hexagonal Zn<sub>5</sub>Tm (P6/mmm, hexagonal) by r²SCAN (remark: 4f levels left out) → calculated E<sub>gap</sub> 0.00 eV
tetragonal Be<sub>8</sub>P<sub>2</sub>Se<sub>5</sub> (P4<sub>2</sub>/nmc, tetragonal) by r²SCAN+rVV10 → calculated E<sub>gap</sub> 1.35 eV
tetragonal InCuGeSe<sub>4</sub> (I-4, tetragonal) by DD-r²SCANH with spin-orbit coupling → calculated E<sub>gap</sub> 1.54 eV [measured: InCuGeSe4 (tetragonal): band gap 1.23 eV]
tetragonal In<sub>2</sub>LiSbSe<sub>2</sub> (I-4m2, tetragonal) by HSE → calculated E<sub>gap</sub> 0.80 eV
Cd2V2O7 (C2/m) by HSE → calculated E<sub>gap</sub> 3.96 eV
tetragonal In<sub>5</sub>AgTe<sub>8</sub> (P-42m, tetragonal) by HSE → calculated E<sub>gap</sub> 1.10 eV [measured: band gap 1.11 eV (optical)]
orthorhombic BaGeN<sub>2</sub> (Cmce, orthorhombic) by DD-r²SCANH with spin-orbit coupling → calculated E<sub>gap</sub> 3.98 eV
trigonal LiSiS (P-3m1, trigonal) by r²SCAN+rVV10 → calculated E<sub>gap</sub> 1.05 eV
Ca2AsI (R-3m) by HSE06+D3 → calculated E<sub>gap</sub> 2.06 eV
LiSr2MnH6 (R-3m) by HSE → calculated E<sub>gap</sub> 3.22 eV
LiCe2N3 (Immm) by r²SCAN+rVV10 → calculated E<sub>gap</sub> 0.14 eV
triclinic NbSeS<sub>2</sub> (P-1, triclinic) by G0W0 with spin-orbit coupling → calculated E<sub>gap</sub> 0.99 eV